DFT results

When rhombohedral InO3Sb (R-3) is calculated with HSE06, the computed least direct gap is 4.21 eV and the computed band gap with spin-orbit coupling is 4.06 eV.

We ran r2SCAN+rVV10 on ScAgSi (F-43m) and found that its computed least direct gap is 1.28 eV.

We ran HSE06 on 2H-CuO2Y (P63/mmc) and found that its computed least direct gap is 4.08 eV.

When InSbO4 (P2/c) is calculated with HSE06, the computed least direct gap is 3.02 eV and the computed band gap with spin-orbit coupling is 2.95 eV.

When KInGe4Se6S4 (C2221) is calculated with HSE06, the computed least direct gap is 2.85 eV and the computed band gap with spin-orbit coupling is 2.73 eV.

When tetragonal I7In2K2RbTl2 (I4/mmm) is calculated with HSE06, the computed least direct gap is 2.47 eV, the computed band gap with spin-orbit coupling is 2.24 eV, the density is 4.40 g/cm³ and the energy above competing phases is 7 meV/atom.

When tetragonal CsGaSb4Se12Si2 (I-42d) is calculated with HSE06, the computed least direct gap is 2.99 eV and the computed band gap with spin-orbit coupling is 2.86 eV.

When tetragonal manganese tantalate (P42/mnm) is calculated with PBE0, the computed least direct gap is 4.02 eV, the density is 8.02 g/cm³ and the energy above competing phases is 7 meV/atom. In the lab, MnTa2O6 (tantalite, Pbcn) shows a density of 8.1 g/cm³.

We ran r2SCAN+rVV10 on HgBe4Te5 (I-4m2) and found that its computed least direct gap is 1.83 eV.

We ran HSE06+D3 on triclinic AsO6Sb3 (P-1) and found that its computed least direct gap is 3.20 eV, its computed band gap with spin-orbit coupling is 3.19 eV, its density is 5.65 g/cm³ and its energy above competing phases is 17 meV/atom.

We ran HSE06 on monoclinic In2O5Si (C2/c) and found that its computed least direct gap is 3.55 eV, its computed band gap with spin-orbit coupling is 3.52 eV, its density is 5.62 g/cm³ and its energy above competing phases is 16 meV/atom.

We ran r2SCAN on CsThSnP3 (Cmcm) and found that its computed least direct gap is 0.78 eV.

We ran HSE06 on Sr3GeO5 (P4/ncc) and found that its computed least direct gap is 4.66 eV.

We ran HSE06 on orthorhombic ordered Ge0.125Si0.875 (Pmma) and found that its computed least direct gap is 1.03 eV and its computed band gap with spin-orbit coupling is 1.00 eV.

When triclinic zinc iodide (P1) is calculated with HSE06, the computed least direct gap is 3.21 eV and the computed band gap with spin-orbit coupling is 2.91 eV. Experimentally, ZnI2 (I41/acd) has a band gap of 4.75 eV.

We ran HSE06 on CsSc3Nb2W2O16 (P2/c) and found that its computed least direct gap is 4.92 eV, its computed band gap with spin-orbit coupling is 4.89 eV, its density is 5.78 g/cm³ and its energy above competing phases is 41 meV/atom.

When tetragonal Co4Hf2Sb4ScTa (P-42m) is calculated with HSE06, the computed least direct gap is 1.50 eV.

We ran HSE06 on trigonal Co3FeNb2O9 (P-3) and found that its computed least direct gap is 2.12 eV and its computed band gap with spin-orbit coupling is 1.78 eV.

When orthorhombic Al3As3Be2Te2 (Imm2) is calculated with PBEsol, the computed least direct gap is 1.58 eV.

When cubic lead titanate is calculated with HSE06, the computed least direct gap is 2.73 eV and the computed band gap with spin-orbit coupling is 2.68 eV.

We ran HSE06 on TlAgV2O7 (C2) and found that its computed least direct gap is 2.83 eV, its density is 5.40 g/cm³ and its energy above competing phases is 1 meV/atom.

We ran r2SCAN+U on BaCuO2 (P4/mmm) and found that its computed least direct gap is 1.03 eV.

We ran r2SCAN on tetragonal AlIrMnTi (I-4m2) and found that its computed least direct gap is 0.11 eV.

We ran HSE06 on cubic Lu2MgO4 (Fd-3m) and found that its computed least direct gap is 5.44 eV.

When monoclinic H2S3Sr (P21) is calculated with HSE06, the computed least direct gap is 2.59 eV and the computed band gap with spin-orbit coupling is 2.59 eV.

We ran r2SCAN on orthorhombic O13Sc2Ti5 (Cmcm) and found that its computed least direct gap is 3.19 eV.

We ran HSE06 on orthorhombic BaO9Si4 (Ama2) and found that its computed least direct gap is 6.79 eV.

We ran HSE06 on orthorhombic vanadium pentoxide (Ama2) and found that its computed least direct gap is 2.65 eV, its density is 2.39 g/cm³ and its energy above competing phases is -38 meV/atom. In experiments on V2O5 (Pmmn), the smallest direct gap is 2.3 eV (powder, diffuse reflectance) and the density is 3.4 g/cm³ (given as relative density).

We ran HSE06 on LiGdSi2N4 (I-4) and found that its computed least direct gap is 5.18 eV, its density is 5.16 g/cm³ and its energy above competing phases is 33 meV/atom.

We ran HSE06 on tetragonal O4Sn2Ti (P42/mbc) and found that its computed least direct gap is 2.09 eV, its computed band gap with spin-orbit coupling is 2.05 eV, its density is 5.38 g/cm³ and its energy above competing phases is 34 meV/atom. Measurements on it find an optical gap of 1.5 eV (roughly, the onset of the photovoltage, at an unstated temperature, by surface photovoltage spectroscopy, on a powder).

When monoclinic magnesium tungstate (C2/m) is calculated with HSE06, the computed least direct gap is 5.89 eV and the computed band gap with spin-orbit coupling is 5.84 eV. Experimentally, MgWO4 (wolframite, P2/c) has a band gap of 4.06 eV (direct, optical absorption). Experimentally, MgWO4 (wolframite, monoclinic, P2/c) has a band gap of 4.06 eV.

We ran HSE06 on hexagonal Al2C2Sr (P63/mmc) and found that its computed least direct gap is 2.17 eV and its computed band gap with spin-orbit coupling is 1.55 eV.